## Ba2SnTiO6 (P4/mmm), +3% shear strain between [100] and [001]
optB88-vdW results
electron effective mass m*: 0.37 mₑ

## ZrTiSi2 (Cmmm)
LDA (VWN) results
DOS within ~0.2 eV of EF: 0.558 states/eV per atom

## PbCo2TiO6 (R3)
CHGNet 0.3.0 (machine-learned potential) results
elastic stiffness coefficient c11: 151.8 GPa
elastic stiffness coefficient c12: 112.4 GPa
elastic stiffness coefficient c13: 70.73 GPa
elastic stiffness coefficient c33: 122.5 GPa
elastic stiffness coefficient c44: 12.39 GPa

## alpha-gallium nitride, +2% [1-100] uniaxial strain
GW (G0W0@PBEsol) results
computed minimum direct band gap: 2.949 eV
measured: unstrained GaN (wurtzite, P63mc): band gap = 3.51 eV (2 K)

## YLuSi2O7 (C2)
MACE-MPA-0+D3(BJ) (machine-learned potential) results
frequency of the lowest Γ-point optical mode (negative values denote imaginary frequencies): 100.2 cm-1

## BNbO4 (I41/amd), +1.5% shear strain between [110] and [001]
PET-MAD-S 1.6 (machine-learned potential) results
strain energy: 0.952 meV per atom
shear stress: 2.275 GPa

## Mg7V (Fm-3m)
MACE-MPA-0 (machine-learned potential) results
remark: not the ground state
ΔHf: 0.17 eV/atom

## YRe2SiC (Cmcm), -2% biaxial strain parallel to (001)
DFT-PBE results
distance from Si to its farthest first-shell neighbor: 2.486 Å
(001) out-of-plane strain: 1.955 %

## Ge4SSe3 (Pm)
DFT (LDA) results
remark: doubtful: it includes the strain energy of another functional's geometry
ΔHf: -0.24 eV/atom

## GaCdInO4 (R3m)
DFT-PBEsol results
remark: without LO-TO splitting
highest optical phonon frequency at Γ: 603 cm-1

## Cu2MgSiO4 (P-3m1)
MACE-MPA-0 (machine-learned potential) results
remark: without LO-TO splitting
highest optical phonon frequency at Γ: 732 cm-1

## HgZnPt2F12 (P-1)
DFT-PBEsol results
cell volume per atom: 12.9 Å3/atom

## Mn2NiCuSb2 (R3m), +0.8% [0001] uniaxial strain
DFT-PBEsol results
net magnetic moment μ: 1.43 μB/atom

## InGaBAs3 (P3m1)
DFT-PBE results
bulk modulus K: 65 GPa

## Zr3Ta3Mo2Si4 (Amm2)
DFT-PBE results
DOS within ~0.4 eV of EF: 0.650 states/eV per atom

## HfZrO4 (HZO) (P2_1/m), -0.5% biaxial strain parallel to (010)
WC results
computed E_gap: 4.13 eV